DFT results

As measured, Mg0.5Zn0.5O (alloy, P63mc) has a band gap of 4.5 eV (film). HSE06@PBE gives the (11-20) ordered Mg0.5Zn0.5O surface (space group P3m1, trigonal) (4.9 Å thin film) a calculated smallest direct gap of 3.868 eV. As measured, bulk Cu2O (Pn-3m) has a band gap of 2.1 eV (direct). DFT-LDA gives the (111) surface of Cu2O (space group Pn-3m) (10.0 Å film) a calculated smallest direct gap of 0.510 eV. HSE06@PBE predicts that a sheet of 1T-HfS2 (space group P-3m1, trigonal) (1-layer slab) has a calculated smallest direct gap of 3.158 eV. Experiment gives bulk SnSe (orthorhombic layered, Pnma) a smallest direct gap of 1.06 eV (single crystal, 300 K, spectroscopic ellipsometry). hybrid DFT (HSE06) gives the (001) rock-salt SnSe surface (space group Fm-3m, cubic) (6.0 Å thin film) a calculated smallest direct gap of 1.466 eV.